PBE predicts that Ge₂STe [Cm] has a computed band-gap energy of 0.67 eV.

LDA gives the (0001) surface plane of dhcp Ag (4.7 Å film) (remark: doubtful: the k-mesh, or the interpolation on it, may be too coarse) a WF of 4.81 eV. When Ag (Fm-3m) is measured, the work function is 4.6 eV.

LDA gives the (111) surface plane of face-centered cubic Al (14.0 Å film) a surface formation energy of 0.97 J/m2. Experimentally, Al (Fm-3m) has a mean surface energy of 0.98 J/m² (crystal-vapor).

rev-vdW-DF2 gives a neutral Au vacancy (V_Au) in AuMnSn [F4̄3m] (24-atom cell, from the pure elements) (remark: doubtful: it includes the strain energy of another functional's geometry) an energy of formation of 1.63 eV.

LDA gives the (001) surface of Co5Ni [P2/m] (12.0 Å film) a computed band-gap energy of 0.00 eV.

rSCAN gives HgMg₂S₆Zn₃ [P3m1] a computed largest eigenvalue gap in the neighborhood of the Fermi level of 1.575 eV and a computed occupied-unoccupied gap of 1.575 eV.

PBE gives O₄SnTi [P2₁/c] an electron band mass of 1.51 m₀.

LDA predicts that a neutral Nb-on-Zr antisite defect (Nb_Zr) in NbO₄Zr [P4̄m2] (24-atom cell, from the pure elements) has an energy of formation of 3.25 eV.

PBEsol predicts that a neutral Br vacancy in rock-salt NaBr [Fm-3m] (32-atom cell) has a computed largest eigenvalue gap in the neighborhood of the Fermi level of 3.257 eV and a computed occupied-unoccupied gap of 0.030 eV. In experiments on undoped NaBr (rock-salt, Fm-3m), the band gap is 7.5 eV (approximate).

PBE predicts that a neutral Si vacancy (V_Si) (next to 4 Pt and 2 Ti) in NiPt₃Si₈Ti₄ [Pm] (32-atom cell) has an electronic DOS in a window of about ±0.4 eV centered on the Fermi energy of 0.618 states/eV per atom.

HSE06@PBE gives the (110) surface of rutile SnO2 [P42/mnm] (6.8 Å film) an EA of 6.39 eV. Experimentally, SnO2 (P42/mnm) has an electron affinity of 4.9 eV.

PBE predicts that the (100) surface plane of GeMoSi [I4mm] (4.9 Å film) has an electronic DOS in a window of about ±0.2 eV centered on the Fermi energy of 0.599 states/eV per atom.

PBEsol predicts that a neutral Mo-on-Co antisite in MoWCo4 [F-43m] (24-atom cell) (remark: doubtful) has a total spin moment per cell of 0.001 Bohr magnetons, a maximum spin magnetic moment on a single atom of 0.000 Bohr magnetons and a spin polarization P close to the Fermi level of -9.35 %.

PBE gives C₂SiTa [P6₃mc] an electronic DOS in a window of about ±0.4 eV centered on the Fermi energy of 0.336 states/eV per atom.

PBEsol predicts that HfO₅Se₃Ta₃ [Pmm2] has a mean atomic volume of 15.7 Å³ per atom.

PET-OMat-S+D3(BJ) (machine-learned potential) predicts that zinc blende CTi has a mean atomic volume of 12.9 Å³ per atom. Measurements on CTi (Fm-3m) find a volume of 10.13 Å³/atom (diffraction).

HSE06 gives the (112̄0) surface plane of Al₃N₄Sc [P3m1] (4.8 Å film) an EA of 2.41 eV.

PBE gives AlInP2 [P-4m2] a mean atomic volume of 23.4 Å³ per atom.

RPBE gives NiPt3GeSi3 [Pm] (remark: doubtful: it includes the strain energy of another functional's geometry) a ΔHf of -0.52 eV/atom.

vdW-DF-C09 predicts that O₄RuW [Cmmm] (remark: doubtful: it includes the strain energy of another functional's geometry) has a ΔHf of -1.74 eV/atom.

HSE06+D3(BJ) gives the (100) surface plane of Al₂N₅Sc₃ [C2/m] (13.9 Å film) an EA of 2.97 eV.

r2SCAN gives the (101) surface of CaCo2As2 [I4/mmm] (3.7 Å film) (remark: doubtful: it includes the strain energy of another functional's geometry) a surface formation energy of 1.05 J/m2.

PBEsol gives Bi substituting for Ge in Ge3Si3N8 [P-6] (1 in 6) a unit cell dimension a of 7.936 angstrom, a unit-cell edge length c of 3.040 angstrom, an average nearest-neighbor distance at the 4-coordinate dopant site of 2.135 angstrom and a volumetric strain based on volume per atom of 4.110 %.

WC predicts that Hf3TiN4 [I4/mmm] has an electronic DOS in a window of about ±0.4 eV centered on the Fermi energy of 0.369 states/eV per atom.